PBEsol predicts that HfInIr2 (Fm-3m, #225) has an average volume per atom of 17 Å3/atom.
r2SCAN+rVV10 predicts that chalcopyrite silver aluminium sulfide has an average volume per atom of 21 Å3/atom. As measured, it has a volume of 20.80 Å³/atom (diffraction).
r2SCAN0 predicts that Mg15NiO16 (P42/mmc, #131) has an average volume per atom of 9 Å3/atom.
r2SCAN+U gives Sc2WO6 (Pbcn) an average volume per atom of 12 Å3/atom.
r2SCAN predicts that MgO16Si2Ti3V2 (C2/m, #12) has an average volume per atom of 11 Å3/atom.
LDA predicts that Mo2FeB2 (molybdenum iron boride) (P4/mbm, #127) has an average volume per atom of 10 Å3/atom. Measurements on Mo2FeB2 (P4/mbm) find a volume of 10.60 Å³/atom (diffraction).
HSEsol gives Cl8F4H12N3RbSn4 (P1, #1) an average volume per atom of 18 Å3/atom.
r2SCAN predicts that NaAgAu2Hf2O6 (C2/m) has an average volume per atom of 15 Å3/atom.
r2SCAN gives InS8Ti4 (R-3m, #166) an average volume per atom of 21 Å3/atom.
r2SCAN+rVV10 gives BaIrSb2 (Cmcm, #63) an average volume per atom of 27 Å3/atom.
r2SCAN+rVV10 predicts that IO7SeTl (P-1, #2) has an average volume per atom of 15 Å3/atom.
r2SCAN predicts that O5Sr3Tl4 (C2/m, #12) has an average volume per atom of 21 Å3/atom.